First-principles data

SevenNet-0 (machine-learned potential) predicts that MoCrB2 (I41md) has a shear modulus (Hill average) of 86.59 GPa, a Young's modulus (Hill average) of 236.8 GPa, an elastic constant C11 of 388.6 GPa, an elastic constant C12 of 223.4 GPa, an elastic constant C13 of 259.8 GPa and an elastic constant C33 of 425.3 GPa.
PET-MAD-S 1.6 (machine-learned potential) predicts that monoclinic Ge2 Hf1 N8 Si3 (No. 8) has a shear modulus (Hill average) of 178.5 GPa, a Young's modulus (Hill average) of 433.5 GPa, a highest zone-centre vibration of the computed cell of 924.7 cm⁻¹, a Poisson's ratio (Hill average) of 0.214, a longitudinal speed of sound in a polycrystal of 8.770 km/s and a transverse speed of sound in a polycrystal of 5.289 km/s.
GFN1-xTB (tight binding) predicts that monoclinic Al3 As1 P2 (No. 8) has a shear modulus (Hill average) of 34.96 GPa and a Young's modulus (Hill average) of 89.79 GPa.
PET-MAD-S 1.6 (machine-learned potential) gives orthorhombic C5 Hf2 Ta2 W1 (No. 44) a shear modulus (Hill average) of 120.0 GPa, a Young's modulus (Hill average) of 311.7 GPa, a highest zone-centre vibration of the computed cell of 630.5 cm⁻¹ and an energy of mixing from Ta4WC5 and Hf4WC5 in the Immm structure of -1.732 meV/atom.
rVV10 gives orthorhombic ordered Sn0.5Ge0.5Se (No. 31) a shear modulus (Hill average) of 14.99 GPa, a Young's modulus (Hill average) of 38.26 GPa and a Poisson's ratio (Hill average) of 0.276.
MACE-MPA-0 (machine-learned potential) gives CsSrCl3 (Cmcm) a shear modulus (Hill average) of 7.63 GPa, a Young's modulus (Hill average) of 19.95 GPa, a Poisson's ratio (Hill average) of 0.307, a longitudinal speed of sound in a polycrystal of 3.022 km/s, a transverse speed of sound in a polycrystal of 1.594 km/s and an elastic Debye temperature of 160.5 K.
MACE-MPA-0 (machine-learned potential) gives monoclinic Cd5 Mg2 O8 Zn1 (No. 8) a shear modulus (Hill average) of 26.30 GPa, a Young's modulus (Hill average) of 72.47 GPa, a highest zone-centre vibration of the computed cell of 497.2 cm⁻¹, an energy of mixing from MgZn3O4 and MgCd3O4 in the Cmc21 structure of 5.323 meV/atom, a Poisson's ratio (Hill average) of 0.378 and a longitudinal speed of sound in a polycrystal of 4.912 km/s.
PET-OMat-S (machine-learned potential) gives RuCoSi2 (P21) a shear modulus (Hill average) of 94.41 GPa, a Young's modulus (Hill average) of 245.3 GPa, a Poisson's ratio (Hill average) of 0.299, a longitudinal speed of sound in a polycrystal of 6.672 km/s, a transverse speed of sound in a polycrystal of 3.572 km/s and an elastic Debye temperature of 517.0 K.
PET-OMat-S (machine-learned potential) predicts that zinc blende AlN has a shear modulus (Hill average) of 125.4 GPa, a Young's modulus (Hill average) of 308.3 GPa, an elastic constant C11 of 289.5 GPa, an elastic constant C12 of 140.4 GPa, an elastic constant C44 of 177.6 GPa and a Poisson's ratio (Hill average) of 0.230. Measurements on AlN (P63mc) find a shear modulus of 130 GPa (polycrystal, ultrasonic) and a Poisson's ratio of 0.25 (ceramic, 298 K). Measurements on AlN (phase not stated) find a Young's modulus of 352 GPa (ceramic, 298 K, dense single-phase).
MACE-MPA-0 (machine-learned potential) gives hexagonal B8 Sc3 Y1 (No. 191) a shear modulus (Hill average) of 165.8 GPa, a Young's modulus (Hill average) of 393.6 GPa, an elastic constant C11 of 461.0 GPa, an elastic constant C12 of 66.42 GPa, an elastic constant C13 of 113.1 GPa and an elastic constant C33 of 378.2 GPa.
DFT (LDA) predicts that rhombohedral Ge1 S1 Sb2 Te3 (No. 160) has a shear modulus (Hill average) of 28.82 GPa, a Young's modulus (Hill average) of 71.69 GPa, an elastic constant C11 of 93.96 GPa, an elastic constant C12 of 26.81 GPa, an elastic constant C13 of 31.28 GPa and an elastic constant C33 of 60.18 GPa.
DFT-PBEsol predicts that Li2Ga2SeS3 (Cm) (remark: doubtful) has a shear modulus (Hill average) of 16.67 GPa, a Young's modulus (Hill average) of 44.25 GPa, a Poisson's ratio (Hill average) of 0.328, a longitudinal speed of sound in a polycrystal of 4.434 km/s, a transverse speed of sound in a polycrystal of 2.245 km/s and an elastic Debye temperature of 273.2 K.